Calculated properties

## Ti<sub>2</sub>BiScBa<sub>2</sub>O<sub>9</sub> (#65)
HSE06 results
cell volume per atom: 13 Å³ per atom

## MnFeCoNi9 (P4mm)
PBEsol results
mass per unit volume: 9.089 g/cc
mean nearest-neighbor separation: 2.450 angstrom
lattice parameter a: 3.487 angstrom
cell length c: 10.49 angstrom
Co-site bond length averaged over the 12 nearest neighbours: 2.453 angstrom

## Pb2SnCd2Se5 (I4mm)
PET-OMat-S (machine-learned potential) results
formation energy: -0.5 eV per atom

## Zn<sub>3</sub>Hg<sub>2</sub>MgTe<sub>6</sub> (#156), (10-10) biaxial strain, ε = -2.4%
SevenNet-l3i5 (machine-learned potential) results
cell volume per atom: 32 Å³ per atom

## BiInAu<sub>2</sub> (#123), -0.75% strain applied along the [100] axis
PBEsol+D3 results
calculated bandgap energy: 0.0 eV

## In3Al2P4As (R3m)
SevenNet-0 (machine-learned potential) results
elastic stiffness constant C<sub>44</sub>: 19.57 GPa
Hill-averaged Poisson ratio: 0.320
Vickers hardness (empirical model): 3.723 GPa
longitudinal sound velocity v<sub>l</sub> (polycrystalline): 4.815 km s⁻¹
transverse acoustic velocity v<sub>T</sub> in polycrystalline form: 2.476 km s⁻¹
θ<sub>D</sub>^el: 283.6 K

## Ca3GeO (Imma), +1% uniaxial strain along [100]
PBEsol results
strain energy per atom: 0.767 meV per atom
axial stress under uniaxial loading (tensile positive): 1.192 GPa

## tetragonal NbYO<sub>4</sub>, biaxially strained by +2% in the (001) plane, cell otherwise fixed
r2SCAN results
remark: doubtful
hole eff. mass (directional harmonic avg.): 2.233 m₀

## Mg<sub>2</sub>Pb<sub>3</sub>Se<sub>5</sub> (#166), (11-20) biaxial strain, ε = +2%
MACE-MPA-0 (machine-learned potential) results
cell volume per atom: 27 Å³ per atom

## CdCaC<sub>2</sub>O<sub>6</sub> (#148)
PBEsol results
effective mass of electrons: 0.85 m₀

## Co<sub>4</sub>Sc<sub>5</sub>Ge (#123)
PBEsol results
B<sub>0</sub>: 114 GPa

## KScIn2Br6 (R3), R3 order with 70% unlike pairs
MACE-MPA-0 (machine-learned potential) results
remark: doubtful: a label or description may not fit the structure that was computed
energy measured from that of the R3 ordering with an unlike-pair fraction of 100%: -0.690 meV per atom

## CsLaAs (Imm2)
PET-OMat-S (machine-learned potential) results
cell volume per atom: 37 Å³ per atom

## BaK2GeSSe3 (P1)
PBEsol results
calculated minimum vertical band gap: 1.853 eV

## C<sub>16</sub>F<sub>8</sub>I<sub>2</sub> (#14), at 4 GPa
r2SCAN+D3(BJ)-ATM results
cell volume per atom: 13 Å³ per atom
experiment: C16F8I2 (P21/c) at ambient pressure: volume 15.33 Å³/atom (123 K, diffraction)

## CrS<sub>2</sub> (#160)
r2SCAN+rVV10 results
calculated minimum vertical band gap: 0.966 eV